## NiAs-type MgTe
DD-r²SCANH results
calculated widest gap in the density of states around E<sub>F</sub>: 1.850 eV
calculated E<sub>LUMO</sub> − E<sub>HOMO</sub>: 1.850 eV
expt.: MgTe (phase not stated): band gap = 3.49 eV

## 1T-HfSe<sub>2</sub>, Hf-site La (La<sub>Hf</sub>), substitution level 1/9
r²SCAN+D3(BJ) results
calculated widest gap in the density of states around E<sub>F</sub>: 0.943 eV
calculated E<sub>LUMO</sub> − E<sub>HOMO</sub>: 0.000 eV
expt.: undoped HfSe2 (CdI2 type, P-3m1): band gap = 1.13 eV (indirect, optical absorption)

## tetragonal Sr<sub>2</sub>Cu<sub>2</sub>SSeF<sub>2</sub> (P4mm, tetragonal), Cu-site Mg (Mg<sub>Cu</sub>), substitution level 1/8
r2SCAN results
calculated widest gap in the density of states around E<sub>F</sub>: 1.659 eV
calculated E<sub>LUMO</sub> − E<sub>HOMO</sub>: 0.000 eV

## α-Sb2Te3, lutetium-on-antimony substitution, sublattice concentration 1/14
HSE06+D3(BJ) results
calculated widest gap in the density of states around E<sub>F</sub>: 0.733 eV
calculated E<sub>LUMO</sub> − E<sub>HOMO</sub>: 0.733 eV
expt.: undoped Sb2Te3 (tetradymite, R-3m): band gap = 0.3 eV (298 K)

## monoclinic SnPt<sub>3</sub>S<sub>3</sub>Se<sub>5</sub> (Pm, monoclinic)
B1WC results
calculated widest gap in the density of states around E<sub>F</sub>: 0.937 eV
calculated E<sub>LUMO</sub> − E<sub>HOMO</sub>: 0.937 eV

## monoclinic Ga<sub>8</sub>P<sub>2</sub>As<sub>5</sub>Sb (Pm, monoclinic)
r2SCAN results
calculated widest gap in the density of states around E<sub>F</sub>: 0.482 eV
calculated E<sub>LUMO</sub> − E<sub>HOMO</sub>: 0.482 eV

## tetragonal La<sub>3</sub>Si<sub>2</sub>N<sub>3</sub>O<sub>4</sub> (I-4m2, tetragonal), neutral native N interstitial (N<sub>i</sub>), 60 atoms/cell
B3LYP results
calculated widest gap in the density of states around E<sub>F</sub>: 2.319 eV
calculated E<sub>LUMO</sub> − E<sub>HOMO</sub>: 2.319 eV
total magnetic moment per cell: 1 Bohr magnetons
largest on-site spin moment: 0.226 Bohr magnetons

## rhombohedral Ga<sub>5</sub>AlN<sub>4</sub>P<sub>2</sub> (R3, rhombohedral), neutral P vacancy (V<sub>P</sub>) (next to 1 Al and 3 Ga), 24 atoms/cell
HSE06 results
remark: doubtful: the moment doesn't fit the electron count, so bands are partly filled on this k-mesh
calculated widest gap in the density of states around E<sub>F</sub>: 1.477 eV
calculated E<sub>LUMO</sub> − E<sub>HOMO</sub>: 0.000 eV
total magnetic moment per cell: 0.556 Bohr magnetons
largest on-site spin moment: 0.043 Bohr magnetons

## monoclinic Sr<sub>2</sub>SiS<sub>4</sub> (P2<sub>1</sub>/m, monoclinic), S-site Se (Se<sub>S</sub>) (site 2 of 3), substitution level 1/16
HSE06 results
calculated widest gap in the density of states around E<sub>F</sub>: 3.844 eV
calculated E<sub>LUMO</sub> − E<sub>HOMO</sub>: 3.844 eV
expt.: undoped Sr2SiS4 (monoclinic P21/m): band gap = 4.35 eV (powder, diffuse reflectance)

## monoclinic Na<sub>2</sub>AcBiSe<sub>4</sub> (P2/m, monoclinic), neutral Bi antisite on the Ac site (Bi<sub>Ac</sub>), 32 atoms/cell
DD-RSH-CAM results
calculated widest gap in the density of states around E<sub>F</sub>: 2.222 eV
calculated E<sub>LUMO</sub> − E<sub>HOMO</sub>: 2.222 eV

## orthorhombic InGa<sub>2</sub>As<sub>3</sub> (Pmm2, orthorhombic), Ga-site Al (Al<sub>Ga</sub>) (site 1 of 3), substitution level 1/8
PBE0 results
calculated widest gap in the density of states around E<sub>F</sub>: 1.604 eV
calculated E<sub>LUMO</sub> − E<sub>HOMO</sub>: 1.604 eV

## Cd7HgS7Se (R3m), neutral Se-on-S antisite (site 6 of 7), 48-atom cell
HISS+SOC results
calculated widest gap in the density of states around E<sub>F</sub>: 1.310 eV
calculated E<sub>LUMO</sub> − E<sub>HOMO</sub>: 1.310 eV

## monoclinic ordered Mg<sub>0.75</sub>Zn<sub>0.25</sub>O (C2/c, monoclinic), Zn-site Cu (Cu<sub>Zn</sub>), substitution level 1/4
HSE06 results
remark: doubtful
calculated widest gap in the density of states around E<sub>F</sub>: 2.978 eV

## tetragonal HfMoO<sub>4</sub> (I4<sub>1</sub>/amd, tetragonal), Mo-site Cr (Cr<sub>Mo</sub>), substitution level 1/4
r²SCAN0 results
remark: doubtful
calculated widest gap in the density of states around E<sub>F</sub>: 2.519 eV

## hexagonal CrSi<sub>2</sub>, Cr-site Mo (Mo<sub>Cr</sub>), substitution level 1/9
PBEsol results
calculated widest gap in the density of states around E<sub>F</sub>: 0.288 eV
calculated E<sub>LUMO</sub> − E<sub>HOMO</sub>: 0.288 eV
expt.: undoped CrSi2 (P6222): band gap = 0.35 eV

## rocksalt BaPo
mBEEF results
calculated widest gap in the density of states around E<sub>F</sub>: 1.971 eV
calculated E<sub>LUMO</sub> − E<sub>HOMO</sub>: 1.971 eV

## triclinic AgGa<sub>2</sub>S<sub>3</sub>I (P1, triclinic)
HSE06 results
calculated widest gap in the density of states around E<sub>F</sub>: 2.120 eV
calculated E<sub>LUMO</sub> − E<sub>HOMO</sub>: 2.120 eV

## monoclinic Cd<sub>4</sub>HgS<sub>2</sub>Se<sub>3</sub> (Cm, monoclinic), neutral Se vacancy (V<sub>Se</sub>) (next to 4 Cd), 30 atoms/cell
HLE17 results
calculated widest gap in the density of states around E<sub>F</sub>: 1.039 eV
calculated E<sub>LUMO</sub> − E<sub>HOMO</sub>: 1.039 eV

## orthorhombic RbKAlF<sub>5</sub> (Pmmm, orthorhombic), neutral native Rb interstitial (Rb<sub>i</sub>), 32 atoms/cell
HSE06 results
calculated widest gap in the density of states around E<sub>F</sub>: 8.178 eV
calculated E<sub>LUMO</sub> − E<sub>HOMO</sub>: 0.000 eV

## monoclinic LaBS<sub>3</sub> (C2/m, monoclinic)
revM11 results
calculated widest gap in the density of states around E<sub>F</sub>: 8.250 eV
calculated E<sub>LUMO</sub> − E<sub>HOMO</sub>: 8.250 eV
expt.: LaBS3 (Pna21): band gap = 2.9 eV (powder, diffuse reflectance)

## tungstenite (WS<sub>2</sub>) (P6<sub>3</sub>/mmc, hexagonal)
SCAN0 results
calculated widest gap in the density of states around E<sub>F</sub>: 2.362 eV
calculated E<sub>LUMO</sub> − E<sub>HOMO</sub>: 2.362 eV
expt.: band gap = 1.4 eV (bulk, indirect)

## minium (Pb<sub>3</sub>O<sub>4</sub>), Pb-site Nb (Nb<sub>Pb</sub>) (6-fold site), substitution level 1/12
HSE06 results
remark: doubtful: the run may have ended in a false, metastable or unconverged electronic or spin state
calculated widest gap in the density of states around E<sub>F</sub>: 0.855 eV
calculated E<sub>LUMO</sub> − E<sub>HOMO</sub>: 0.000 eV
total magnetic moment per cell: 0.000 Bohr magnetons
largest on-site spin moment: 0.000 Bohr magnetons
expt.: undoped Pb3O4 (red lead, P42/mbc): band gap = 2.25 eV

## rhombohedral Y<sub>3</sub>AlO<sub>6</sub> (R-3, rhombohedral), neutral Li interstitial (Li<sub>i</sub>), 40 atoms/cell
HSE06 results
calculated widest gap in the density of states around E<sub>F</sub>: 6.097 eV
calculated E<sub>LUMO</sub> − E<sub>HOMO</sub>: 0.000 eV

## orthorhombic Pb<sub>4</sub>CdS<sub>5</sub> (Immm, orthorhombic)
HSE06 results
calculated widest gap in the density of states around E<sub>F</sub>: 1.057 eV
calculated E<sub>LUMO</sub> − E<sub>HOMO</sub>: 1.057 eV

## SnGeSe4 (Pc), neutral Ge interstitial, 36-atom cell
HSE06 results
calculated widest gap in the density of states around E<sub>F</sub>: 1.762 eV
calculated E<sub>LUMO</sub> − E<sub>HOMO</sub>: 1.762 eV

## orthorhombic BaScAuS<sub>3</sub> (Cmcm, orthorhombic), neutral native S interstitial (S<sub>i</sub>), 36 atoms/cell
PBEsol results
calculated widest gap in the density of states around E<sub>F</sub>: 1.244 eV
calculated E<sub>LUMO</sub> − E<sub>HOMO</sub>: 1.244 eV

## triclinic Y<sub>6</sub>NiI<sub>10</sub> (P-1, triclinic), Y-site Hf (Hf<sub>Y</sub>) (site 1 of 3), substitution level 1/12
r2SCAN results
calculated widest gap in the density of states around E<sub>F</sub>: 0.643 eV
calculated E<sub>LUMO</sub> − E<sub>HOMO</sub>: 0.000 eV

## Ga5AlAs4Sb2 (P3m1), Zn substituting for Ga (site 1 of 5), 1 in 20
HSE06 results
calculated widest gap in the density of states around E<sub>F</sub>: 0.530 eV
calculated E<sub>LUMO</sub> − E<sub>HOMO</sub>: 0.000 eV

## B-Ta<sub>2</sub>O<sub>5</sub>, Ta-site Ga (Ga<sub>Ta</sub>), 12.5% Ga doping
HSE06 results
calculated widest gap in the density of states around E<sub>F</sub>: 2.267 eV
calculated E<sub>LUMO</sub> − E<sub>HOMO</sub>: 2.267 eV
total magnetic moment per cell: 2 Bohr magnetons
largest on-site spin moment: 0.822 Bohr magnetons
expt.: undoped Ta2O5 (phase not stated): band gap = 4.2 eV (300 K)

## monoclinic KTl<sub>2</sub>Br<sub>3</sub> (C2/m, monoclinic)
HSE06 results
calculated widest gap in the density of states around E<sub>F</sub>: 3.725 eV
calculated E<sub>LUMO</sub> − E<sub>HOMO</sub>: 3.725 eV

## monoclinic InGa<sub>3</sub>P<sub>2</sub>Sb<sub>2</sub> (C2, monoclinic), In-site Al (Al<sub>In</sub>), substitution level 1/4
DD-PBE0 results
calculated widest gap in the density of states around E<sub>F</sub>: 0.878 eV
calculated E<sub>LUMO</sub> − E<sub>HOMO</sub>: 0.878 eV

## hexagonal In<sub>2</sub>AlAs<sub>3</sub> (P6<sub>3</sub>mc, hexagonal)
r²SCAN+D3(BJ) results
calculated widest gap in the density of states around E<sub>F</sub>: 0.797 eV
calculated E<sub>LUMO</sub> − E<sub>HOMO</sub>: 0.797 eV